AsIRa2 [#166] by r2SCAN -> volume 46.2 Å³/atom
intermetallic Ag5In [#123] by PBEsol -> volume 17.6 Å³/atom
AsBiTe3 [#8] by HSE06+D3(BJ) -> volume 29.8 Å³/atom
CdHg2SSe2 [#36] by Stillinger-Weber (force field) -> volume 27.0 Å³/atom
SSb2Y3 [#164] by MACE-MPA-0 (machine-learned potential) -> volume 27.0 Å³/atom
scandium indium nitride Sc2InN3 [#164] by r2SCAN -> volume 11.9 Å³/atom
Al4AsP3 [#156] by rev-vdW-DF2 -> volume 21.4 Å³/atom
intermetallic LaAuGa6 [#123] by r2SCAN -> volume 19.7 Å³/atom
barium hafnium rhodium phosphide BaHfRhP2 [#22] by r2SCAN -> volume 22.1 Å³/atom
InAlS2 [I4/mcm] by PBEsol -> volume 22.1 Å³/atom
Hf2O8SiSn [#35] by HSE06 -> volume 11.0 Å³/atom
B2 MnPd [#221], (110) plane strained biaxially by +1% by HISS (remark: not the ground state) -> volume 15.9 Å³/atom; vs lab value: unstrained MnPd (Pm-3m): volume = 15.63 Å³/atom (diffraction)
Ti2AlCu [P4/mmm] by HSE12 -> volume 15.1 Å³/atom
calcium arsenide CaAs2 [#11] by PET-OMat-S (machine-learned potential) -> volume 23.2 Å³/atom
scandium thallium tin bromide ScTlSnBr6 [#149], +0.75% [1-100] uniaxial strain by r2SCAN+rVV10 -> volume 34.8 Å³/atom
intermetallic IrCu3 [#194] by PBEsol -> volume 12.1 Å³/atom